## BaHfAs2 (P63/mmc), (11-20) surface, 6.0 Å film
DFT-PBEsol results
work function: 3.33 eV

## PtSe2 (Pa-3)
MACE-MPA-0 (machine-learned potential) results
bulk modulus: 93 GPa

## LaScBi2O6 (R3), P substituting for O (site 2 of 2), 1 in 24
DFT-HSE06 results
calculated widest gap near the Fermi level: 1.637 eV
calculated gap between filled and empty levels: 1.313 eV
net spin moment of the cell: 1 μB
largest spin moment on one atom: 0.387 μB

## ordered Al$_{0.25}$Ga$_{0.75}$P$_{0.5}$Sb$_{0.5}$ (Pm, no. 6)
DFT-PBEsol results
shear modulus (Hill average): 36.94 GPa
Young's modulus (Hill average): 93.21 GPa
highest zone-centre vibration of the computed cell: 395.0 cm⁻¹
energy of mixing from Ga2PSb and Al2PSb in the Pmn21 structure: -12.83 meV/atom
Poisson's ratio (Hill average): 0.262
Vickers hardness (empirical estimate): 5.578 GPa

## lanthanum lutetium oxide (LaLuO$_{3}$) (P3m1, no. 156)
DFT-r2SCAN results
formation energy: -3.74 eV/atom

## YbSi3 (I4/mmm), neutral H interstitial, 64-atom cell
DFT-r2SCAN results
remark: doubtful
density of states within about 0.4 eV of the Fermi level: 0.809 states/eV per atom

## yttrium manganese silicide YMn2Si2 (I4/mmm), (100) slab, 3.8 Å film
optB86b-vdW results
density of states within about 0.2 eV of the Fermi level: 0.841 states/eV per atom
largest spin moment on one atom: 2.538 μB

## Cr$_{2}$Mn (P-3m1, no. 164), (0001) slab, 12.2-Å-thick slab
r²SCAN+rVV10 results
remark: doubtful
work function: 4.16 eV

## Ta$_{3}$V$_{2}$Ni (Cmmm, no. 65)
PET-OMat-S (machine-learned potential) results
formation energy: -0.05 eV/atom

## Pd3Au2AgSn6 (C2/m)
DFT-r2SCAN results
density of states within about 0.4 eV of the Fermi level: 0.345 states/eV per atom

## Mn$_{5}$Co$_{6}$Si (Immm, no. 71)
MACE-MPA-0 (machine-learned potential) results
lowest optical phonon at the zone centre (negative if imaginary): 114.7 cm⁻¹

## BaMgSi (Pnma, no. 62), (0 1 0) slab, 11.9-Å-thick slab
rMS-RPBEl results
surface energy: 0.71 J/m2

## ordered W$_{0.5}$Mo$_{0.5}$Ge$_{0.5}$Si$_{1.5}$ (P4mm, no. 99), Sn dopant on a Si site (next to 4 Ge, 1 Mo, 1 Si and 4 W), 1 of 12 replaced
DFT-PBEsol results
substitution energy: 1.85 eV

## TiRhCu (I4mm, no. 107)
DFT-PBEsol results
lowest optical phonon at the zone centre (negative if imaginary): 178.2 cm⁻¹

## AsP3, Se substituting for As in a sheet, 1 in 12
TASK results
remark: doubtful
ionization energy: 5.32 eV

## Ba$_{2}$VO$_{4}$ (I4/mmm, no. 139), (0 0 1) slab, 13.3-Å-thick slab
DFT-HSE06 results
calculated band gap: 1.96 eV

## Sb$_{2}$TeSe$_{2}$ (C2/m, no. 12)
rev-vdW-DF2 results
volume: 29.0 Å³/atom
observed: Sb2TeSe2 (R3m): volume 28.79 Å³/atom (diffraction)

## digallium tetrabromide (GaBr$_{2}$), (001)-oriented slab, with a thickness of about 10 Å
rev-vdW-DF2 results
lattice constant a: 7.444 Å
lattice constant b: 9.819 Å
mean distance to the nearest neighbour: 2.476 Å
height between the outermost atoms: 9.131 Å

## ordered AgGaSe$_{1.75}$S$_{0.25}$ (P1, no. 1)
DFT-r2SCAN results
volume: 24.5 Å³/atom

## RbAuTe (P6$_{3}$/mmc, no. 194), Sb dopant on a Te site, 1 of 8 replaced
BLYP+D3 results
remark: doubtful
net spin moment of the cell: 0.323 μB
largest spin moment on one atom: 0.064 μB

## A15 Cr$_{3}$Rh (Pm-3n, no. 223)
DFT-PBEsol results
density of states within about 0.4 eV of the Fermi level: 1.417 states/eV per atom

## terbium nickel silicide TbNi2Si2 (I4/mmm), (100) slab, 5.9 Å film
DFT-PBEsol results
mean distance to the nearest neighbour: 2.367 Å
distance between the film's outermost nuclei: 4.116 Å
shortest distance between two atoms: 2.186 Å

## AgSnCrSe$_{3}$ (Cmcm, no. 63), (1 1 0) slab, 10.8-Å-thick slab
PET-OMat-S (machine-learned potential) results
surface energy: 0.36 J/m2

## NaAlSe$_{2}$ (I-42d, no. 122)
PET-OMat-S (machine-learned potential) results
formation energy: -1.05 eV/atom